Task: estimate the DFT (PBEsol) result for ordered Mg0.25Zn0.75S (Pm, no. 6) (uniaxially strained by -2.4% along [010]).
Answer: a 6.307 Å, lattice constant b 3.741 Å, c-axis lattice parameter 6.726 Å, mass density 3.649 g/cm³, mean nearest-neighbor separation 2.325 Å and shortest S–X distance (X in the first shell) 2.299 Å

Task: estimate the DFT (PBE) result for Co3AuSi6 (R-3m).
Answer: a 3.705 Å and c-axis lattice parameter 34.66 Å

Q: What does DFT (PBE) give for ordered Mg0.5Zn0.5Se (R-3m, no. 166) (pressurized to 0.5 GPa)?
A: The a is 3.841 Å, the c-axis lattice parameter is 18.79 Å, the mass density is 5.139 g/cm³, the mean nearest-neighbor separation is 2.701 Å, the shortest Mg–X distance (X in the first shell) is 2.744 Å and the d_max from Mg to its first coordination shell is 2.744 Å.

Q: What does DFT (PBEsol) give for Ni2Co3Si10 (Immm, no. 71) (+3% (001) biaxial strain)?
A: The a is 3.877 Å, the lattice constant b is 5.493 Å, the c-axis lattice parameter is 18.35 Å, the mass density is 4.886 g/cm³, the mean nearest-neighbor separation is 2.308 Å and the shortest Co–X distance (X in the first shell) is 2.299 Å.

Q: What does DFT (PBE) give for hafnium disulfide (HfS2) (Fd-3m, no. 227) (+1% (111) biaxial strain)?
A: The a is 10.43 Å, the mass density is 5.675 g/cm³, the mean nearest-neighbor separation is 2.558 Å, the shortest S–X distance (X in the first shell) is 2.556 Å, the d_max from S to its first coordination shell is 2.565 Å and the strain component in the direction normal to (111) is -0.395 %.
Experiment gives unstrained HfS2 (hexagonal, P-3m1) a density of 6.03 g/cm³ (theoretical density).

Q: What does DFT (PBEsol) give for titanium dioxide-II (Pbcn, no. 60) (+1% (010) biaxial strain)?
A: The a is 4.587 Å, the lattice constant b is 5.443 Å, the c-axis lattice parameter is 4.935 Å, the mass density is 4.306 g/cm³, the mean nearest-neighbor separation is 1.879 Å and the shortest Ti–X distance (X in the first shell) is 1.879 Å.
Measurements on TiO2 (Pbcn) find a = 4.531, b = 5.501, c = 4.906 Å (powder, on the paper's own axes). Measurements on unstrained TiO2 (α-PbO2 type, Pbcn) find a density of 4350 kg/m³ (theoretical density from unit cell).

Q: What does DFT (PBE) give for BaSrTi2O6 (P4/mmm) (+1.5% uniaxial strain along [001])?
A: The a is 3.974 Å, the c-axis lattice parameter is 8.092 Å, the mass density is 5.415 g/cm³, the mean nearest-neighbor separation is 2.154 Å, the shortest Sr–X distance (X in the first shell) is 2.786 Å and the d_max from Sr to its first coordination shell is 2.810 Å.

Task: estimate the DFT (PBE) result for TmCoSi (Pnma).
Answer: a 6.749 Å, lattice constant b 4.126 Å and c-axis lattice parameter 6.967 Å